Computed values

compound  space group  system  theory  volume [Å³ per atom]  measured
Li<sub>2</sub>BaMnV<sub>2</sub>O<sub>8</sub>  No. 147  -  r2SCAN+U  12.5  volume 12.64 Å³/atom (293 K, diffraction)
Y5Ga3  C2/c  -  DFT (r2SCAN)  26.2  Y5Ga3 (P4/ncc): volume 25.85 Å³/atom (diffraction)
Be16Ge8Si8P31N  P1  -  r2SCANh  16.7  -
Na<sub>2</sub>BrCl  No. 166  -  DFT (r2SCAN)  24.1  -
L10 PdZn  -  -  DFT (r2SCAN)  13.9  volume 14.06 Å³/atom (diffraction)
Li2Co3NbO8  P4332  -  r2SCAN+rVV10  9.4  -
Al<sub>2</sub>GeS  No. 122  -  DFT (r2SCAN)  21.9  -
ZrP  Fm-3m  no spin  DFT (r2SCAN)  18.5  ZrP (Fm-3m): volume 18.30 Å³/atom (diffraction)
PtPb<sub>2</sub>  No. 140  -  DFT (r2SCAN)  23.9  -
Zn<sub>2</sub>Ge<sub>2</sub>AsP<sub>3</sub>  No. 5  -  r2SCANh  20.4  -
Al15TiW8O48  P312  -  DFT (r2SCAN)  9.4  -
CuAlGeSe<sub>4</sub>  No. 82  -  DFT (r2SCAN)  23.4  -
NaSrP  No. 189  -  DFT (r2SCAN)  25.4  -
NdNi2Bi2  P4/nmm, #129  -  DFT (r2SCAN)  21.6  -
BiHg4Se2Cl5  P21/c  -  r2SCAN+rVV10  28.8  -
LaSc<sub>7</sub>Al<sub>24</sub>N<sub>32</sub>  No. 35  -  r2SCANh  11.5  -